eta-Sn4Au (Ccce), uniaxial strain ε = +3% along [010]
functional: PET-MAD-S 1.6 (machine-learned potential)
atomic volume: 25.9 A^3/atom
experimental value: unstrained Sn4Au (Aea2): volume = 24.84 Å³/atom (diffraction)